Q: What does DFT-r2SCAN give for HfPdP in Pnma?
A: The E_form is -1.04 eV/atom.

Task: estimate the DFT-PBE result for orthorhombic BiOBr in Pnma.
Answer: mean atomic volume 23.3 A^3/atom
Measurements on BiOBr (P4/nmm) find a volume of 20.64 Å³/atom (diffraction).

Task: estimate the DFT-r2SCAN result for alpha-CdSO4.
Answer: mean atomic volume 12.2 A^3/atom
When it is measured, the volume is 12.12 Å³/atom (diffraction).

Task: estimate the r2SCAN+U result for tetragonal CrTiTaO6 in P42nm.
Answer: E_form -3.02 eV/atom

Task: estimate the r2SCAN+rVV10 result for Cs2P4S11 in P1.
Answer: mean atomic volume 26.4 A^3/atom

Task: estimate the RPBE result for TlPb2CmTe4 in I4/mmm (compare: mixture).
Answer: V_RPBE 37.06 A^3/atom, formation energy computed using the RPBE functional -0.670 eV/atom and highest RPBE on-site magnetic moment 6.74 μ_B

Task: estimate the DFT-r2SCAN result for monoclinic Cs2Zn3N2S in Pc.
Answer: net magnetization 0.00 μB/atom

Q: What does DFT-r2SCAN give for V6O13 in Cm?
A: The crystal density is 3.87 g/cm^3, the formation energy ΔEcp relative to the most competing phases is 34 meV atom⁻¹, the atomization energy per atom is 5.98 eV/atom and the D(EF) is 0.23 per eV per atom.
Measurements on V6O13 (C2/m) find a density of 3.91 g/cm³.

Q: What does DFT-HSE06 give for orthorhombic PdSe2 in Pbca?
A: The calculated smallest valence-to-conduction band separation at the same k-point is 1.24 eV.

Q: What does HSEsol give for trigonal Ba3Bi2Si3O12 in P-3?
A: The net magnetization is 0.00 μB/atom.

Task: estimate the DFT-r2SCAN result for SmRhSn in P-62m.
Answer: mean atomic volume 21.7 A^3/atom

Task: estimate the DFT-r2SCAN result for monoclinic KPd2H2 in C2/m.
Answer: calculated band gap Eg 0.00 eV

Q: What does r2SCAN+D3 give for EuTeS3 in P21/m?
A: The net magnetization is 1.38 μB/atom.

Q: What does DFT-r2SCAN give for hexagonal Hf3Ni2CuGa3 in P-62m?
A: The rigidity modulus is 66 GPa and the modulus of elasticity in tension is 173 GPa.

Q: What does DFT-PBE give for tetragonal NaMnCrF6 in P42nm?
A: The site magnetic moment (max.) is 4.18 μ_B and the magnetisation μ0M is 0.00 T.
When NaMnCrF6 (phase not stated) is measured, the saturation moment per atom is 0.67 μB (4.2 K).

Q: What does r2SCAN+U give for monoclinic LiFe3V2O8 in C2/m?
A: The site magnetic moment (max.) is 3.95 μ_B, the magnetisation μ0M is 0.08 T and the min(E_non-FM) − EFM is -188 meV per magnetic atom.

Q: What does DFT-HSE06 give for hexagonal ZrBi in P63/mmc?
A: The calculated band gap Eg is 0.00 eV.

Q: What does r2SCAN+U give for monoclinic La2CrO2Br4 in P21/m?
A: The E_form is -2.52 eV/atom.

Q: What does DFT-PBE give for cubic Sc3HgN in Pm-3m?
A: The E_form is -1.09 eV/atom.

Task: estimate the DFT-r2SCAN result for trigonal LiSrGaAs2 in P3m1.
Answer: E_form -0.91 eV/atom

Task: estimate the DFT-PBE result for monoclinic YCl3 in C2/m.
Answer: E_form -2.36 eV/atom
Experimentally, it has a formation enthalpy of -234.8 kcal/mol (298 K, solution calorimetry).

Task: estimate the r2SCAN+rVV10 result for Ba2SrBr6 in P-3.
Answer: crystal density 4.68 g/cm^3 and atomization energy per atom 4.20 eV/atom

Q: What does r2SCAN+D4 give for rhombohedral HgHfN2 in R-3m?
A: The mean atomic volume is 14.9 A^3/atom.

Q: What does r2SCAN linear response, mean field give for orthorhombic Ba2Fe2O5 in Pmma (transition: Néel)?
A: The mean-field T_N from linear-response exchange constants is 1164 K.

Task: estimate the DFT-HSE06 result for monoclinic LaYCu6S8 in Cm.
Answer: calculated band gap Eg 0.35 eV

Q: What does r2SCAN+rVV10 give for tetragonal Li2Mg2Mn3As4 in I-42m?
A: The E_form is -0.64 eV/atom.

Task: estimate the DFT-r2SCAN result for tetragonal MgMn3CoNi3 in P4mm.
Answer: site magnetic moment (max.) 3.62 μ_B, magnetisation μ0M 1.64 T, absolute spin polarisation at the Fermi level 73 % and min(E_non-FM) − EFM 12 meV per magnetic atom

Q: What does DFT-r2SCAN give for tetragonal CsRu2As2 in I4/mmm?
A: The rigidity modulus is 23 GPa and the modulus of elasticity in tension is 59 GPa.

Task: estimate the DFT-r2SCAN result for hexagonal Zr5Sn3P in P63/mcm.
Answer: crystal density 7.35 g/cm^3, formation energy ΔEcp relative to the most competing phases -72 meV atom⁻¹, atomization energy per atom 5.55 eV/atom and D(EF) 0.42 per eV per atom

Task: estimate the DD-r2SCANH with spin-orbit coupling result for scheelite-type CaSeO4.
Answer: Eg^dir − Eg (DD-r2SCANH) 0.04 eV

Q: What does AFQMC on cohesion (against r2SCAN+rVV10) give for tetragonal Be11SiB2C4 in P-4m2?
A: The AFQMC correction to the cohesive energy is -0.37 eV/atom.

Q: What does DFT-HSE06 give for Rb2TlLuF6 in P21?
A: The E_form is -3.20 eV/atom.